Within r2SCAN+U, 2H-CoCuO₂ is found to have a G of 74 GPa and an E of 198 GPa.
MoKF₇ (space group R3) was studied in r2SCAN+rVV10, where its G equals 11 GPa and its E equals 28 GPa.
Within r²SCAN, LuAP (space group P6₃cm) is found to have a G of 102 GPa and an E of 261 GPa.
Within r²SCAN, Pr3YN4 (space group I-43m) is found to have a G of 101 GPa and an E of 247 GPa.
Within r²SCAN, Mo₂FeBa₃O₉ (space group P4/mmm) is found to have a G of 95 GPa and an E of 239 GPa.
orthorhombic CuTa2O6 (space group Pmmm) was studied in r2SCAN+U, where its G equals 108 GPa and its E equals 274 GPa.
Sn4TeSe3 (space group Pm) was studied in r2SCAN+rVV10, where its G equals 19 GPa and its E equals 47 GPa.
NbTiSc₂CN₃ (space group P6₃mc) was studied in PBEsol, where its G equals 192 GPa and its E equals 462 GPa.
Rh₂W (space group Immm) was studied in r²SCAN, where its G equals 134 GPa and its E equals 351 GPa.
Within r²SCAN, Nb₅Sc₄C₄N₅ (space group P6₃mc) is found to have a G of 191 GPa and an E of 462 GPa.
Fe₄TlLiO₈ (space group F4̄3m) was studied in r2SCAN+U, where its G equals 56 GPa and its E equals 149 GPa.
AlCuCoTa (space group F4̄3m) was studied in r²SCAN, where its G equals 67 GPa and its E equals 180 GPa.
Within r²SCAN, WFe2B2 (space group P4/mbm) is found to have a G of 167 GPa and an E of 413 GPa.
Within r²SCAN, Au₆Sc₅LuSb₈ (space group I4̄) is found to have a G of 36 GPa and an E of 96 GPa.
CdTe₃ (space group Cc) was studied in r2SCAN+rVV10, where its G equals 15 GPa and its E equals 37 GPa.
Within r²SCAN, Be₇Pd₂Li₂B (space group R3m) is found to have a G of 111 GPa and an E of 260 GPa.
Within r²SCAN, CdCo₂Ti₃ (space group Fd3̄m) is found to have a G of 53 GPa and an E of 140 GPa.
Fe₂Ca₁₁N₁₀ (space group Cm) was studied in r²SCAN, where its G equals 30 GPa and its E equals 78 GPa.
Within r2SCAN+rVV10, bismuth niobate (space group P2/c) is found to have a G of 58 GPa and an E of 153 GPa.
CrB-type scandium monosilicide was studied in r²SCAN, where its G equals 76 GPa and its E equals 185 GPa.
Within PBEsol, CuNi₂CoSi₄ (space group R3̄m) is found to have a G of 64 GPa and an E of 173 GPa.
Within r²SCAN, Cu₄Si₂SeS₅ (space group Cm) is found to have a G of 38 GPa and an E of 99 GPa.
Within r2SCAN+U, Cu₃Y₃O₈ (space group P2₁) is found to have a G of 57 GPa and an E of 149 GPa.
Within r²SCAN, CrB2 (space group R-3m) is found to have a G of 251 GPa and an E of 579 GPa. Measurements on CrB2 (P6/mmm) find a shear modulus of 175 GPa (single crystal, 300 K, rectangular parallelepiped resonance) and a Young's modulus of 540 GPa.
Within r2SCAN+rVV10, alpha-NaFeO2-type BiKSe₂ is found to have a G of 23 GPa and an E of 57 GPa.
V2Mo3O14 (space group P1) was studied in r2SCAN+U, where its G equals 44 GPa and its E equals 101 GPa.
Hf3TaBe4Ge4 (space group P-3m1) was studied in r²SCAN, where its G equals 109 GPa and its E equals 264 GPa.
Pd₆PH₂ (space group P2₁/m) was studied in r²SCAN, where its G equals 29 GPa and its E equals 82 GPa.
ReTi₂C₃ (space group P6₃/mmc) was studied in r²SCAN, where its G equals 194 GPa and its E equals 480 GPa.
VHgAg₃O₄ (space group P1) was studied in r²SCAN, where its G equals 19 GPa and its E equals 53 GPa.
Within r²SCAN, Mn₃PbSrBa₂O₁₀ (space group Cmc2₁) is found to have a G of 39 GPa and an E of 103 GPa.
Within r²SCAN, ZnGeS2 (space group P3m1) is found to have a G of 29 GPa and an E of 74 GPa.